Computed values

We ran DFT (LDA) on TaSi4C5 (space group P3m1) and found that its density of states N(E) averaged over approximately E_F ± 0.4 eV is 0.223 states/eV per atom. We ran r²SCAN+D3(BJ)-ATM on NaLiGa8 (space group C2/m) and found that its density of states N(E) averaged over approximately E_F ± 0.2 eV is 0.184 states/eV per atom. We ran PET-MAD-S 1.6 (machine-learned potential) on Al2Ga2NAsP2 (space group Pm) and found that its atomic volume is 18.5 Å³ per atom. We ran DFT (LDA) on a substitutional S impurity at the N site in TaN (space group P63/mmc) (25% S doping) and found that its density of states N(E) averaged over approximately E_F ± 0.4 eV is 0.335 states/eV per atom. We ran DFT (LDA) on the (001) surface of HfSnO4 (space group P21/c) (10.7 Å film) and found that its VBM depth below vacuum is 6.99 eV. When the (001) face of MoPt2-type Ni2V (11.3 Å slab) is calculated with optB86b-vdW, the calculated VBM–CBM gap is 0.00 eV. When the (110) face of B1 LiCl (3.6 Å slab) is calculated with DFT (PBEsol), the VBM depth below vacuum is 6.99 eV. When the (010) face of SiO2 (space group Pna21) (10.7 Å slab) is calculated with DFT (PBE), the electron affinity χ is 4.34 eV. As measured, SiO2 (amorphous) has an electron affinity of 0.9 eV (298 K). We ran DFT (LDA) on NbSe2 (space group P63/mmc) and found that its density of states N(E) averaged over approximately E_F ± 0.4 eV is 0.595 states/eV per atom. We ran HSE06@PBE on GaIn3P4 (space group P-43m) and found that its calculated VBM–CBM gap is 1.56 eV. Experimentally, In0.75Ga0.25P (P63mc) has a band gap of 1.6 eV (nanostructure, 10 K, photoluminescence assigned to band-to-band emission). When ZrHfN (space group Pmn21) is calculated with PET-OMat-S (machine-learned potential) (remark: without LO-TO splitting), the ω_max(Γ) is 502 cm-1. We ran SCAN on GaAlIn2O6 (space group Cm) (remark: doubtful: it includes the strain energy of another functional's geometry) and found that its ΔH_f is -2.29 eV atom⁻¹. When a substitutional Mg impurity at the Al site (site 3 of 5) in Al5GaP4Sb2 (space group Cm) (20% Mg doping) is calculated with DFT (r2SCAN) (remark: doubtful), the net magnetic moment of the simulation cell (spin only) is 0.333 μB and the maximum local spin moment is 0.123 μB. We ran DFT (LDA) on the (11-20) face of NiPd (space group R-3m) (6.6 Å slab) and found that its density of states N(E) averaged over approximately E_F ± 0.2 eV is 1.609 states/eV per atom, its electron spin polarization in an energy window around E_F is -72.91 % and its maximum local spin moment is 0.872 μB. When neutral Se on the Te site in MoSeTe (space group P-6m2) (simulation box of 24 atoms) is calculated with rev-vdW-DF2, the calculated largest eigenvalue gap in the neighborhood of the Fermi level is 0.574 eV and the calculated HOMO-LUMO energy gap ΔE_HL is 0.574 eV. We ran DFT (r2SCAN) on the (001) face of B1 YN (12.1 Å slab) and found that its surface formation energy is 1.14 J/m2. We ran DFT (PBE) on the (11-20) face of NiMgO2 (space group R-3m) (8.9 Å slab) and found that its magnetization M is 0.44 μ_B/atom. We ran hybrid DFT (HSE06) on the (10-10) surface of R8 Si (space group R-3) (6.1 Å film, hydrogen-capped) and found that its calculated VBM–CBM gap is 2.18 eV. Experimentally, bulk Si (diamond-type) has a band gap of 1.1 eV (indirect). We ran DFT (PBEsol) on a neutral interstitial Li atom in SnSiGe2 (space group P3m1) (36-atom host supercell, chemical potentials taken from the elemental phases) and found that its ΔE_f is -0.30 eV. We ran PBE+D3(BJ) on a sheet of FeNb4Se8 (space group C2/m) (1L) and found that its energy of cleavage is 0.61 J/m2. When the (11-20) face of Si2GeSn (space group P3m1) (H-capped slab of thickness 6.2 Å) is calculated with PW91 (remark: doubtful: it includes the strain energy of another functional's geometry), the surface formation energy with respect to the bulk and H2 molecules is 0.089 J/m2. We ran DFT (PBE) on the (100) face of AlCu5 (space group C2/m) (6.3 Å slab) and found that its calculated VBM–CBM gap is 0.00 eV. We ran revPBE on the (110) face of TiTaC2 (space group P4/mmm) (10.9 Å slab) and found that its WF is 3.33 eV. When a substitutional O impurity at the N site (site 4 of 5) in InSc3YN5 (space group R3m) (1/15 substitution) is calculated with DFT (PBEsol), the substitution energy E_sub is -3.01 eV. When the (11-20) face of MgCa (space group R-3m) (7.4 Å slab) is calculated with DFT (PBE), the calculated VBM–CBM gap is 0.00 eV. When the (010) face of GaIn4As2Sb3 (space group Cm) (8.9 Å slab) is calculated with SevenNet-0+D3(BJ) (machine-learned potential), the surface formation energy is 0.53 J/m2. When a neutral Ru vacancy (8-fold site) in Cu2Ru4Ta3Ti3 (space group P-3m1) (36-atom host supercell, chemical potentials taken from the elemental phases) is calculated with r²SCAN+SOC (remark: doubtful: it includes the strain energy of another functional's geometry), the ΔE_f is 2.56 eV. We ran DFT (PBEsol) on TiHfPbSrO6 (space group I-4) and found that its theoretical density is 8.038 g/cc, its avg. NN distance r_NN is 2.102 Å, its unit-cell parameter a is 5.620 Å, its lattice constant c is 8.072 Å, its mean bond length at the Sr site for 12-fold coordination is 2.831 Å and its mean bond length at the Pb site for 12-fold coordination is 2.833 Å. We ran DFT (PBEsol) on a substitutional Si impurity at the Sb site in In4Ca4SbAs3 (space group R3m) (1/4 substitution) and found that its unit-cell parameter a is 8.354 Å, its lattice constant c is 16.33 Å, its average bond length at the dopant site (7 nearest neighbors) is 2.941 Å and its ΔV/V (per-atom volumes) is -0.791 %. When a substitutional Si impurity at the P site in Ta2AsP (space group Imm2) (biaxial ε_∥ = -1% on (001) ≡ {001}_tet, 20% Si) is calculated with DFT (PBE), the unit-cell parameter a is 3.346 Å, the unit-cell parameter b is 3.386 Å, the lattice constant c is 11.74 Å, the average bond length at the dopant site (6 nearest neighbors) is 2.572 Å and the ΔV/V (per-atom volumes) is 0.223 %. We ran PBE0 on a neutral interstitial O atom in FeCsS2 (space group Imm2) (simulation box of 32 atoms) and found that its calculated largest eigenvalue gap in the neighborhood of the Fermi level is 2.954 eV, its calculated HOMO-LUMO energy gap ΔE_HL is 2.954 eV, its net magnetic moment of the simulation cell (spin only) is 0.000 μB and its maximum local spin moment is 3.573 μB. When the (001) surface of AuBe (space group P213) (4.7 Å film) is calculated with DFT (PBEsol), the WF is 4.85 eV.